* cubic silica [Fd-3m]: Tersoff (force field) volume per atom 18.2 Å³/atom; vs measured: volume 15.04 Å³/atom (diffraction)
* trigonal selenium [P3₁21]: DFT (PBE) (remark: doubtful: it relaxed to a cell whose proportions differ from the given one's by over 8%) volume per atom 26.4 Å³/atom; vs measured: volume 26.10 Å³/atom (diffraction)
* CuAu-ordered Ga2SbAs [P-4m2], +1.6% biaxial strain in the (110) plane: DFT-LDA volume per atom 25.6 Å³/atom
* rhombohedral Ge₅Si₉ [R3m]: PET-MAD-S 1.6 (machine-learned potential) volume per atom 21.0 Å³/atom
* SiAl [Cmmm]: PET-OMAD-S (machine-learned potential) volume per atom 15.3 Å³/atom
* tetragonal Ba₃TaTi₂O₉ [P4/mmm], -2% biaxial strain in the (001) plane: DFT (PBEsol) volume per atom 12.6 Å³/atom
* cubic KO₄I [F-43m]: PBE+D3 volume per atom 23.3 Å³/atom; vs measured: KO4I (I41/a): volume 17.49 Å³/atom (diffraction)
* Co4TiAl3 [Im-3m]: DFT-LDA (remark: doubtful) volume per atom 11.2 Å³/atom
* orthorhombic Mg₃Cd₂Zn₃Se₈ [Cmm2]: PET-OMat-S (machine-learned potential) volume per atom 26.3 Å³/atom
* monoclinic AgCu₅I₆ [Pm]: DFT (PBE) volume per atom 29.3 Å³/atom
* hexagonal zinc sulfide [P6₄22]: PET-MAD-S 1.6 (machine-learned potential) volume per atom 17.7 Å³/atom; vs measured: ZnS (10-layer polytype, P63mc): volume 19.76 Å³/atom (diffraction)
* Al4PSb2As [Pmm2], at 4 GPa: PET-MAD-S 1.6 (machine-learned potential) volume per atom 24.0 Å³/atom